orthorhombic intermetallic ErScIr2Ga4 [Amm2, orthorhombic]; r²SCAN; volume: 17.3 Å³ per atom
orthorhombic lithium lead fluoride (LiPb2F5) [Cmc21, orthorhombic]; r²SCAN+rVV10; volume: 14.8 Å³ per atom
Zr2Ni [Cmcm]; r²SCAN; volume: 18.9 Å³ per atom [experimental value: Zr2Ni (I4/mcm): volume = 18.47 Å³/atom (diffraction)]
monoclinic intermetallic Gd3Y2Pt2Pb [C2/m, monoclinic]; r²SCAN; volume: 26.5 Å³ per atom
rhombohedral KAc4AsTe4 [R-3m, rhombohedral]; r²SCAN; volume: 38.1 Å³ per atom
monoclinic zinc molybdenum oxide (ZnMo2O7) [P21, monoclinic]; r²SCAN; volume: 16.9 Å³ per atom
tetragonal scandium platinum boride (ScPt3B) [P4mm, tetragonal]; r²SCAN; volume: 15.0 Å³ per atom
cubic neptunium silicide (NpSi3) [Pm-3m, cubic]; r²SCAN; volume: 16.2 Å³ per atom
α-cesium orthomolybdate [Pnma, orthorhombic]; r²SCAN; volume: 23.2 Å³ per atom [experimental value: volume = 23.15 Å³/atom (diffraction)]
tetragonal magnesium nickel copper boride (Mg2Ni4Cu2B) [I4/mmm, tetragonal]; r²SCAN; volume: 11.6 Å³ per atom
trigonal KB4O6Br [P3, trigonal]; r²SCAN; volume: 20.5 Å³ per atom
cubic intermetallic KBaPt4 [F-43m, cubic]; r²SCAN+rVV10; volume: 20.0 Å³ per atom
B1 vanadium(IV) carbide; r²SCAN; volume: 8.9 Å³ per atom [experimental value: volume = 9.14 Å³/atom (diffraction)]
TaIr [P4/mmm]; GGA-PBE; volume: 16.1 Å³ per atom [experimental value: TaIr (Pmma): volume = 15.47 Å³/atom (diffraction)]
ThAu2Ga2 [I4/mmm]; GGA-PBE; volume: 20.9 Å³ per atom
trigonal PbAsO3Cl [P-3, trigonal]; HSE06+D3; volume: 16.7 Å³ per atom